Task: estimate the DFT (PBEsol) result for CdAsP (space group #24).
Answer: incompressibility 48 GPa

Task: estimate the rigid-ion Morse (force field) result for Sr2ZrSnO6 (space group I4/m).
Answer: atomic volume 13.7 Å3/atom

Q: What does DFT (PBEsol) give for Ir₃CoW₂ (space group #166) (remark: not the ground state)?
A: The net spin moment is 0.22 Bohr magnetons per atom.

Q: What does PET-OMat-S (machine-learned potential) give for BiSnCu₂ (space group #187) (remark: without LO-TO splitting)?
A: The highest optical phonon frequency at Γ is 212 cm^-1.

Q: What does DFT (PBEsol) give for the (110) surface of HfNiSi (space group F-43m) (6.1 Å film)?
A: The average nearest-neighbor distance ⟨d_NN⟩ is 2.385 angstrom, the separation of the film's two opposite outermost atomic planes is 4.118 angstrom and the shortest nearest-neighbor distance is 2.350 angstrom.

Task: estimate the DFT-LDA result for a nanosheet of Ga₆Te₅Se (remark: doubtful: it includes the strain energy of another functional's geometry).
Answer: alloy formation energy referenced to the corresponding GaSe and GaTe sheets 5.620 meV per atom

Q: What does DFT (PBEsol) give for gold replacing manganese (site 2 of 2) in olivine-type Mn₂SiS₄ (substitution level 1/8)?
A: The total spin moment m_s of the cell is 33.99 μB and the maximum site-projected spin moment is 4.292 μB.

Task: estimate the DFT (PBEsol) result for the (100) surface of PtPdSi2 (space group Pmn21) (7.1 Å film).
Answer: WF 4.88 eV

When CaWO4 (I41/a) is measured, a = 5.242, c = 11.372 Å (scheelite, 298 K, X-ray diffraction) and the density is 6.06 g/cm³ (scheelite, 298 K).
Q: What does DFT-LDA give for CaWO4 (space group I41/a)?
A: The unit-cell parameter a is 5.152 angstrom, the lattice constant c is 11.01 angstrom, the calculated density is 6.542 g/cm3, the average nearest-neighbor distance ⟨d_NN⟩ is 1.884 angstrom and the average bond length from W to its 4 closest atoms is 1.786 angstrom.

Q: What does DFT (PBE) give for CuAu-ordered Ga2PAs (space group P-4m2) (under +1% of biaxial strain in the (001) plane)?
A: The unit-cell parameter a is 4.017 angstrom and the lattice constant c is 5.577 angstrom.

Task: estimate the PBE+D3(BJ) result for a nanosheet of BiSb₃Se₃Te₃ (space group #6) (1L) (remark: doubtful).
Answer: ionization energy 4.93 eV

Q: What does DFT (PBEsol) give for a neutral Sn interstitial in Si2GeSn (space group P-4m2) (under +2% of biaxial strain in the (001) plane, 32-atom cell, from the pure elements)?
A: The formation energy is 2.71 eV.

Task: estimate the PET-OMat-S (machine-learned potential) result for FeNiCo₂ (space group #123).
Answer: incompressibility 173 GPa

Q: What does r2SCAN meta-GGA give for NbZrPb₂O₆ (space group #225)?
A: The D(E) averaged from about 0.4 eV below to about 0.4 eV above E_F is 0.370 states/eV per atom and the ω_max(Γ) of the simulation cell is 786.5 cm^-1.

Q: What does DFT-LDA give for the neutral sodium vacancy in NaHS (space group #11) (36 atoms per supercell)?
A: The computed largest energy gap near the Fermi level is 3.133 eV and the computed electronic gap between occupied and empty levels is 0.000 eV.

Q: What does GFN1-xTB (tight binding) give for GeSi15 (space group P3m1)?
A: The computed largest energy gap near the Fermi level is 0.423 eV and the computed electronic gap between occupied and empty levels is 0.423 eV.

Task: estimate the DFT-LDA result for a sheet of 3R-WS2 (space group R3m) (1 layer).
Answer: electron affinity χ 4.03 eV

Task: estimate the DFT (PBE) result for a nanosheet of HfSeTe (space group #164) (1L).
Answer: D(E) averaged from about 0.2 eV below to about 0.2 eV above E_F 0.223 states/eV per atom

Task: estimate the DFT-LDA result for the (11-20) surface of ZnSiN2 (space group P3m1) (4.6 Å film).
Answer: electron affinity χ 4.53 eV

Experimentally, SiC (phase not stated) has a formation enthalpy of -65.3 kJ/mol (298 K, marked uncertain).
Q: What does rSCAN give for 2H-SiC (space group P63mc) (remark: doubtful: it includes the strain energy of another functional's geometry)?
A: The formation energy from the elements is -0.35 eV atom⁻¹.

In experiments on SiO2 (P41212), the volume is 14.35 Å³/atom (diffraction).
Task: estimate the PET-OMAD-S (machine-learned potential) result for α-cristobalite SiO2 (space group P41212).
Answer: atomic volume 14.9 Å3/atom

Task: estimate the optB88-vdW result for a (010)-oriented surface of Cd₃MgO₄ (space group #38) (13.0 Å thick layer) (remark: doubtful: it includes the strain energy of another functional's geometry).
Answer: surface energy per unit area 1.01 J/m^2

Q: What does DFT (PBE) give for a (001)-oriented surface of ZrSi2-type HfGe₂ (3.7 Å thick layer) (remark: doubtful: it includes the strain energy of another functional's geometry)?
A: The surface energy per unit area is 1.21 J/m^2.

Q: What does revPBE give for P substituting for Te (next to 2 Bi and 1 Sb) in a sheet of BiSbSTe2 (12.5% P) (remark: doubtful: the moment doesn't fit the electron count, so bands are partly filled on this k-mesh)?
A: The computed largest energy gap near the Fermi level is 0.869 eV and the computed electronic gap between occupied and empty levels is 0.000 eV.

Task: estimate the DFT (PBEsol) result for Al₄NiIr₂Ru (space group #47).
Answer: transverse elastic wave velocity in the polycrystal 3.419 km/s and Debye characteristic temperature from elastic data 482.5 K

Task: estimate the PBE+D3(BJ) result for a (010)-oriented surface of ZnMg₅O₆ (space group #65) (6.3 Å thick layer) (remark: doubtful: it includes the strain energy of another functional's geometry).
Answer: surface energy per unit area 1.34 J/m^2

Task: estimate the HSE06@PBE result for a nanosheet of In₂SeS (space group #160) (2-layer slab) (remark: doubtful).
Answer: ionization energy 6.08 eV

Q: What does PBEsol+D3 give for a nanosheet of Bi₂Sb₂SeTe₂S₃ (remark: doubtful)?
A: The ionization energy is 5.27 eV.

Q: What does MACE-MPA-0+D3(BJ) (machine-learned potential) give for Bi₃SbTe₆ (space group #8)?
A: The atomic volume is 33.4 Å3/atom.

Task: estimate the r2SCAN meta-GGA result for SnHf₂GeO₈ (space group #71) (remark: doubtful: it includes the strain energy of another functional's geometry).
Answer: formation energy referenced to the Cmmm phases of HfGeO₄ and HfSnO₄ 5.123 meV per atom

Q: What does r2SCAN meta-GGA give for the neutral nitrogen vacancy (next to 3 Ga and 1 In) in GaIn₃N₃As (space group #156) (32 atoms per supercell)?
A: The mean outward displacement of first-shell atoms from the defect site is -0.006 angstrom and the maximum host-atom displacement is 0.447 angstrom.

Q: What does PET-OMat-S (machine-learned potential) give for a neutral S vacancy in Zn2STe (space group P3m1) (36-atom cell, from the pure elements)?
A: The formation energy is 3.18 eV.